DFT results

When MgPt2In (space group Pmm2) is calculated with GGA-PBEsol, the cell volume per atom is 16.5 Å³ per atom.
We ran WC on PbGeSi2O8 (space group Immm) and found that its mh* (harmonic average over directions) is 1.480 m_0.
We ran GGA-PBEsol on Ba2Pd2SiGe5 (space group Amm2) and found that its maximum first-shell bond length around palladium is 2.544 Å.
When BeCdSn2P4 (space group I-4) is calculated with r2SCAN+D3(BJ) (remark: doubtful), the ε∞ (isotropic average) is 10.27 and the static refractive index n(0) averaged over directions is 3.205.
When Rh3Al (space group I4/mmm) (cell parameters taken from Ag3Al) is calculated with HSE, the calculated bandgap is 0.00 eV.
When V2Mn3 (space group Fmmm) is calculated with GGA-PBEsol, the calculated bandgap is 0.00 eV.
We ran HSE on TiNb2N3 (space group Cm) and found that its electronic density of states near the Fermi level (within about 0.2 eV) is 0.447 states/eV per atom.
We ran BEEF-vdW on SnWS4 (space group P-6m2) and found that its ΔEf is -0.38 eV per atom.
When La2Cu4Zn2GaSn (space group C222) is calculated with r²SCAN, the ΔEf is -0.35 eV per atom.
When Ga2Al2As3Bi (space group Fmm2) is calculated with GGA-PBEsol, the cell volume per atom is 24.7 Å³ per atom.
When Cd5SeTe4 (space group R3m) is calculated with GGA-PBEsol, the minimum optical phonon frequency ω_min at the Γ point (imaginary modes negative) is 20.91 cm-1.
We ran LDA on ScRuCo2C (space group P4/mmm) and found that its electronic density of states near the Fermi level (within about 0.4 eV) is 0.645 states/eV per atom, its spin polarisation near the Fermi level is -19.88 % and its maximum local spin moment is 0.472 Bohr magnetons.
When CsCd4P2As (space group P4/mmm) (cell parameters taken from CsMg4P2As) is calculated with SG4, the calculated lowest direct bandgap is 0.459 eV.
We ran GGA-PBEsol on CdSn3Te4 (space group P4/mmm) and found that its bulk modulus B0 is 49 GPa.
When Hf2C (space group P42/mnm) is calculated with r²SCAN, the ρλ along the c-axis is 9.724 10⁻¹⁶ Ω m².
We ran HSE on ScGaN2 (space group P4/nmm) (remark: doubtful: it includes the strain energy of another functional's geometry) and found that its ΔEf is -1.09 eV per atom.
We ran HSE on NbRuPtPd (space group Pmmm) and found that its calculated bandgap is 0.00 eV.
We ran WC on CuGaZn (space group P4/nmm) (on the lattice of CuGaAl) and found that its electronic density of states near the Fermi level (within about 0.2 eV) is 0.340 states/eV per atom.
We ran HSE on In2Al5Sb4As3 (space group R3m) (under 1 GPa pressure) and found that its calculated bandgap is 1.12 eV.
We ran PET-MAD-S 1.6 (machine-learned potential) on Ga2AlP2Sb (space group P3m1) (under 6 GPa pressure) and found that its average lattice thermal conductivity at room temperature is 21.20 W/(m·K), its 300 K lattice thermal conductivity (LTC) transverse to the c axis is 25.30 W/(m·K), its c-axis lattice thermal conductivity at room temperature is 12.99 W/(m·K) and its κl,avg (300 K, no isotope scattering) is 21.56 W/(m·K).
We ran r²SCAN on Cd4Mg3Se2Te5 (space group R3m) (on the lattice of Hg4Mg3Se2Te5) (remark: without LO-TO splitting) and found that its highest-frequency Γ mode without LO–TO splitting is 300 cm-1.
We ran GGA-PBEsol on LaCuS2 (space group Pmma) and found that its cell volume per atom is 23.8 Å³ per atom. Measurements on LaCuS2 (P21/c) find a volume of 20.70 Å³/atom (diffraction).
When Nb5Pd (space group Cmmm) is calculated with HSE, the electronic density of states near the Fermi level (within about 0.2 eV) is 0.644 states/eV per atom.
We ran HSE on dicobalt silicide (Co2Si) (space group Fm-3m) (under biaxial strain of -1% in the (001) plane) and found that its net magnetic moment μ is 0.79 μ_B/atom.
When KSnAs (space group P3m1) is calculated with PBEsol on HSE06 bands + spin-orbit coupling, the orientation-averaged electron mobility at room temperature is 1374 cm²/Vs, the μn (⊥ c, T = 300 K) is 1568 cm²/Vs, the μn (∥ c, T = 300 K) is 987.6 cm²/Vs, the directionally averaged hole mobility at room temperature is 86.39 cm²/Vs, the in-plane (ab) hole mobility at room temperature is 34.41 cm²/Vs and the c-axis hole mobility at room temperature is 190.3 cm²/Vs.
We ran r²SCAN on In4AlAs2NSb2 (space group Cm) and found that its cell volume per atom is 26.0 Å³ per atom.
We ran HSE on ScSi2 (space group I41/amd) and found that its electronic density of states near the Fermi level (within about 0.2 eV) is 0.302 states/eV per atom.
We ran r²SCAN on BaAg2Sn3 (space group P6/mmm) (remark: without LO-TO splitting) and found that its highest-frequency Γ mode without LO–TO splitting is 153 cm-1.
We ran PET-MAD-S 1.6 (machine-learned potential) on MgYCuZn (space group F-43m) and found that its cell volume per atom is 18.9 Å³ per atom.
When GaSb3N3As (space group P3m1) is calculated with HSE12s (remark: doubtful: this method may have relaxed the cell to another structure than the given one), the electron effective mass is 0.16 m_0.
We ran PET-MAD-S 1.6 (machine-learned potential) on Mg3Be3Se4Te2 (space group P3m1) (cell parameters taken from Cd3Be3Se4Te2) (remark: without LO-TO splitting) and found that its highest-frequency Γ mode without LO–TO splitting is 516 cm-1.
When Al3Si (space group Pm-3m) (cell parameters taken from Al3Ge) is calculated with r²SCAN, the room-temperature resistivity is 7.8 μΩ cm.